DFT results

According to r²SCAN, Ga₃B₃As₄Bi₂ (#156) (uniaxial strain ∥ [112̄0]: +3%) has a volume of 21.0 Å³ per atom. At the r²SCAN level, β-MoSi2 (P6222) (-3% uniaxial strain along [0001]) shows a volume of 13.1 Å³ per atom. In experiments on unstrained MoSi2 (I4/mmm), the volume is 13.42 Å³/atom (diffraction). At the r²SCAN+D3(BJ) level, Hf₂SnS₄Se₂ (#156) (external pressure of 1 GPa) shows a volume of 22.8 Å³ per atom. At the r²SCAN level, Ga₇AlN₈ (#8) (external pressure of 8 GPa) shows a volume of 10.9 Å³ per atom.